With GW (G0W0@r2SCAN), we obtain for ordered Mg<sub>0.25</sub>Cd<sub>0.25</sub>Hg<sub>0.5</sub>Se (space group #121) (+0.8% uniaxial strain along [100]) a computed band gap E<sub>g</sub> of 1.08 eV.
Calculations on NaSr2LaSe4 (space group P2/m) with HSE06 (remark: without LO-TO splitting) yield a top zone-centre optical mode of 179 1/cm.
With PET-OMAD-S (machine-learned potential), we obtain for In2GaAs2Sb (space group Cm) a compression modulus of 51 GPa.
With r²SCAN, we obtain for Cr2 Ni1 Pt5 (space group #139) a net magnetization of 0.91 μB/atom.
Calculations on Ba1 O6 Sb1 Sc1 Sr1 (space group #8) with PBE0-1/3 yield a frequency of the highest optical mode at Γ in the computed cell of 810.0 1/cm.
With PBEsol, we obtain for Hf3 N4 V1 (space group #25) a computed band gap E<sub>g</sub> of 0.00 eV.
Calculations on Al6 In1 P4 Sb3 (space group #8) with r2SCAN+rVV10 yield a heat of formation of -0.42 eV per atom.
With PBEsol, we obtain for S2 Se1 Sr3 (space group #164) an effective mass of electrons of 0.39 m0.
Calculations on La1 N1 S1 Sr1 (space group #160) with LDA yield a computed smallest direct gap of 1.462 eV.
With PBEsol, we obtain for NbTiSi (space group I4/mmm) a wavenumber of the lowest-lying optical phonon at the Brillouin zone centre (negative if imaginary) of 136.0 1/cm.
Calculations on Cu4 Rh1 Sc1 (space group #216) (on the lattice of TiRhCu4) with r²SCAN yield a D(E) averaged from about 0.2 eV below to about 0.2 eV above E<sub>F</sub> of 0.620 states/eV per atom, a direction-averaged ω<sub>p</sub> of 3.979 eV and a product of resistivity and electron mean free path, averaged over directions of 12.44 10⁻¹⁶ Ω m².
Calculations on In2 S2 Se1 (space group #9) with r2SCAN+SOC yield an atomic volume of 28.2 A^3/atom.
Calculations on Co4 Ni1 Pd1 Y6 (space group #139) (+2.4% uniaxial strain along [100]) with PET-OMat-S (machine-learned potential) yield a strain energy of 3.075 meV/atom and a tension-positive uniaxial stress of 2.117 GPa.
Calculations on Hf1 Nb1 O6 Y1 (space group #163) (on the lattice of LaHfNbO6) with DD-RSH-CAM yield a computed band gap E<sub>g</sub> of 6.44 eV.
With LDA, we obtain for ZnLaNi2As2 (space group P-3m1) (on the lattice of MgLaNi2As2) a D(E) averaged from about 0.2 eV below to about 0.2 eV above E<sub>F</sub> of 0.588 states/eV per atom.
Calculations on CdBe5S5Se (space group P3m1) with PBEsol yield a computed band gap E<sub>g</sub> of 1.83 eV.
With HSE06, we obtain for As2 B2 Ga1 N1 (space group #156) (at 1.5 GPa) an atomic volume of 12.9 A^3/atom.
With MACE-MPA-0 (machine-learned potential), we obtain for vanadium diphosphide (VP<sub>2</sub>) (space group #12) a heat of formation of -0.62 eV per atom.
With PBEsol, we obtain for Au1 Ga1 (space group #11) (on the lattice of AuSn) a ⟨d<sub>NN</sub>⟩ (Ga site, 6-fold coordination) of 2.888 angstrom.
With PET-OMat-S (machine-learned potential), we obtain for Sc3PdAg2 (space group P4/mmm) an atomic volume of 19.6 A^3/atom.
With HSE06, we obtain for ordered Mg<sub>0.5</sub>Cd<sub>1.5</sub>Pd (space group #191) (on the lattice of MgPd2Zn3) a computed band gap E<sub>g</sub> of 0.00 eV.
With LDA, we obtain for Li1 S1 Se1 Y1 (space group #160) a heat of formation of -1.88 eV per atom.
Calculations on Ge1 In4 O8 Zn1 (space group #160) with PBEsol yield a wavenumber of the lowest-lying optical phonon at the Brillouin zone centre (negative if imaginary) of 53.88 1/cm.
Calculations on Ge1 O3 Ti1 (space group #148) with PET-OMat-S (machine-learned potential) yield an atomic volume of 14.5 A^3/atom.
With HSE06, we obtain for YCu2GeSi (space group I4mm) a heat of formation of -0.61 eV per atom.
With PBEsol, we obtain for ordered W<sub>0.25</sub>Mo<sub>0.75</sub>N (space group #25) a bulk resistivity at room temperature of 26.5 micro-ohm cm.
With r²SCAN, we obtain for Ag3 Cr1 Se4 (space group #215) a D(E) averaged from about 0.2 eV below to about 0.2 eV above E<sub>F</sub> of 0.544 states/eV per atom, a spin polarization around the Fermi energy of 46.24 % and a maximum site-projected spin moment of 2.139 μ_B.
With r²SCAN, we obtain for As2 Ca2 Zn1 (space group #36) an effective mass of electrons of 0.33 m0.
With WC, we obtain for YAlSi (space group Cmcm) a D(E) averaged from about 0.2 eV below to about 0.2 eV above E<sub>F</sub> of 0.287 states/eV per atom.
With HSE06, we obtain for Nb1 Rh1 (space group #123) (-0.8% biaxial strain in the (100) plane) an atomic volume of 15.2 A^3/atom. As measured, unstrained Nb1 Rh1 (P4/mmm) has a volume of 15.38 Å³/atom (diffraction).
With PBEsol+SOC, we obtain for Au2 Cr1 Pd1 (space group #123) a net magnetization of 1.02 μB/atom.
Calculations on MgHg7SSe7 (space group P3m1) with PBEsol yield a compression modulus of 51 GPa.